Simulation summary

kesterite-type Cu2ZnGeS4 / GGA-PBEsol (remark: without LO-TO splitting) / highest zone-center phonon: 363 cm-1
vanadium iron fluoride (VFeF6) in R-3, +2% biaxial strain in the (0001) plane / HSE (remark: doubtful: the cell's symmetry or starting geometry may have kept it from a lower structure) / calculated band gap: 2.26 eV
In2Al3As2Sb3 in R3m / r2SCAN+D4 / hole mass (harmonic mean over directions): 0.152 m_e
hafnium zirconium tantalum germanide (HfZrTa2Ge2) in I4mm, +0.5% uniaxial strain along [110] / MACE-MPA-0 (machine-learned potential) / volume: 18.7 Å³/atom
GaAl5N3As3 in P3m1 / PET-OMat-S (machine-learned potential) / lowest optical phonon at the zone centre (negative if imaginary): 48.49 cm⁻¹
TlSe-type InGaSe2 in I4/mcm / r²SCAN / formation energy: -0.63 eV/atom
ZrNbGe2Sb2 in P4mm / r²SCAN / lattice constant a: 3.773 Å / lattice constant c: 8.483 Å / density: 7.878 g/cm³ / mean distance to the nearest neighbour: 2.805 Å
PbSi3Ge4 in R3m / HSE12s+SOC / calculated band gap: 0.00 eV
Rh-Pd compound Rh5Pd in P4/mmm / HSE / calculated band gap: 0.00 eV
magnesium silver indium telluride (MgAgInTe3) in Cm / optPBE-vdW (remark: doubtful: the gap is so narrow that the bands may be inverted) / hole mass (harmonic mean over directions): 0.647 m_e
VW2CN2 in Amm2, on the lattice of NbW2CN2 / PBEsol+DMFT / largest lasting moment of a d shell in the paramagnet: 0.130 μB / largest instantaneous moment of a d shell: 1.732 μB / mass enhancement of the quasiparticles: 1.084
lanthanum zirconium silicide (LaZrSi3) in P63/mmc / HSE (remark: doubtful: it includes the strain energy of another functional's geometry) / formation energy: -0.76 eV/atom
rubidium potassium sodium bromide (RbK2NaBr4) in P2/m / TM / hole mass (harmonic mean over directions): 1.268 m_e
epsilon-TiO / GGA-PBEsol (remark: without LO-TO splitting) / highest zone-center phonon: 590 cm-1
tin aluminum selenide (SnAlSe) in P4/nmm / r²SCAN (remark: doubtful: it relaxed to a cell whose proportions differ from the given one's by over 8%) / volume: 24.5 Å³/atom
zirconium selenide (ZrSe2) in R3m / GFN1-xTB (tight binding) (remark: doubtful: it relaxed to a cell whose proportions differ from the given one's by over 8%) / calculated band gap: 0.00 eV [expt.: ZrSe2 (P-3m1): band gap 1.12 eV (single crystal, optical absorption)]
MgZn2O3 in Immm / GGA-PBEsol / energy relative to the P-3m1 structure: -3.44 meV/atom
magnesium mercury sulfide (MgHgS2) in Pmmn / PET-OMAD-S (machine-learned potential) / volume: 19.0 Å³/atom
LaCuS2 in P-421m / PET-OMAD-S (machine-learned potential) / formation energy: -1.32 eV/atom
AlB4P3As2 in R3m, at 1.5 GPa / PET-OMAD-S (machine-learned potential) / lowest optical phonon at the zone centre (negative if imaginary): 81.38 cm⁻¹
Ta-W-Ru compound Ta4W2Ru3 in P-3m1 / LDA / volume: 15.5 Å³/atom
ScInSb2S6 in R3m, -3% biaxial strain in the (0001) plane / PBE0 / calculated smallest direct gap: 1.870 eV
In6P2AsSb3 in P3m1 / r²SCAN / density: 5.347 g/cm³ / mean distance to the nearest neighbour: 2.673 Å / lattice constant a: 4.431 Å / lattice constant c: 21.76 Å / mean distance from the In site to its 4 nearest neighbours: 2.718 Å
BaMn2Bi2 in I4/mmm, at 0.5 GPa / optB86b-vdW / volume: 27.6 Å³/atom
stannite-type Cu2ZnSnSe4 / GGA-PBEsol / calculated band gap: 0.00 eV [expt.: Cu2ZnSnSe4 (I-4): band gap 1.0 eV]
Sc-Nb-Zr compound ScNb3Zr2 in P-62m, on the lattice of ScHf3Zr2 / SevenNet-l3i5 (machine-learned potential) (remark: without LO-TO splitting) / highest zone-center phonon: 158 cm-1
zinc-blende BeS, at 4.5 GPa / AFQMC / bulk modulus: 118 GPa [expt.: BeS (F-43m) at ambient pressure: bulk modulus 105 GPa]
Mg2Ge2AsP3 in C2 / GGA-PBEsol / longitudinal speed of sound in a polycrystal: 5.579 km/s / transverse speed of sound in a polycrystal: 2.939 km/s / elastic Debye temperature: 346.3 K
La-Y-Ga compound La2YGa in P4/mmm / GGA-PBEsol (remark: doubtful) / density of states within about 0.2 eV of the Fermi level: 1.071 states/eV per atom
MoOCl4 in I4 / DD-PBE0 / calculated band gap: 2.80 eV
Ta-Pd-Ni compound TaPd2Ni in P4/mmm / HSE03 (remark: without LO-TO splitting) / highest zone-center phonon: 222 cm-1
Ni-Cu-Zn-Al compound NiCuZnAl in P4mm / r²SCAN / formation energy: -0.33 eV/atom